Calculated properties

[r2SCAN meta-GGA] Sr2PN3 (Cmce, #64): theoretical band gap = 2.6 eV
[r²SCAN+rVV10] Mg4Te3Se (R3m, #160): theoretical band gap = 2.6 eV
[r2SCAN meta-GGA] Ag2BiO3 (Pnn2, #34): theoretical band gap = 1.0 eV; vs measured: optical gap = 1.25 eV (roughly, at an unstated temperature, by spectroscopic ellipsometry, on a polycrystal)
[r²SCAN+U] Na2MnCl4 (Pbam): theoretical band gap = 4.4 eV